Within DFT-LDA, platinum dialuminide (PtAl2) (space group #164) is found to have a density of states within about 0.2 eV of the Fermi level of 0.347 states/eV per atom and a mean Fermi velocity of 7.059 10⁵ m/s. Within PET-OMAD-S (machine-learned potential), α-GeTe (space group R3m) (at 4.5 GPa) (remark: doubtful; without LO-TO splitting) is found to have a highest zone-center phonon of 28 cm-1. Experiment gives GeTe (rhombohedral, R3m) at ambient pressure a highest zone-centre phonon of 122 cm⁻¹ (A1 mode, Raman). Within GGA-PBEsol, AlIrRuTi (space group #216) is found to have a lattice constant a of 6.037 Å, a density of 11.12 g/cm³ and a mean distance to the nearest neighbour of 2.614 Å. sulvanite Cu3NbS4 (space group P-43m) was studied in PET-OMAD-S (machine-learned potential), where its bulk modulus equals 43 GPa. Al3InP4 (space group #215) was studied in GGA-PBE, where its volume equals 22.1 Å³/atom. Within GW (G₀W₀@PBE), MgB2C2 (space group #164) is found to have a theoretical band gap of 2.88 eV. Within GGA-PBEsol, Al2AsP (space group #115) is found to have a shear modulus (Hill average) of 42.50 GPa, a Young's modulus (Hill average) of 108.2 GPa, a highest zone-centre vibration of the computed cell of 412.9 cm⁻¹, an energy of mixing from AlAs and AlP in the F-43m structure of 6.868 meV/atom, a Poisson's ratio (Hill average) of 0.273 and a longitudinal speed of sound in a polycrystal of 6.663 km/s. AlTi2C MAX phase (under biaxial strain of -1.5% in the (0001) plane) was studied in GGA-PBEsol, where its strain normal to the (0001) plane equals 0.689 %. WC-type niobium(III) nitride (space group #187) (under uniaxial strain of -1% in the [11-20] direction) was studied in GGA-PBE, where its density of states within about 0.2 eV of the Fermi level equals 0.113 states/eV per atom, its energy relative to the unstrained cell equals 1.707 meV/atom and its uniaxial stress, positive in tension equals -5.098 GPa. Within DFT-LDA, GeSi5 (space group #119) is found to have a volume of 19.9 Å³/atom. cubic BAs (space group F-43m) (+2% biaxial strain in the (001) plane) was studied in GFN1-xTB (tight binding), where its hole mass (harmonic mean over directions) equals 0.194 m_e, its energy relative to the unstrained cell equals 10.11 meV/atom and its mean in-plane stress, positive in tension equals 5.990 GPa. Within GGA-PBEsol, rock-salt RbF (space group Fm-3m) (at 1 GPa) is found to have a bulk modulus of 34 GPa. As measured, RbF (Fm-3m) at ambient pressure has a bulk modulus of 28 GPa (single crystal, from single-crystal elastic constants).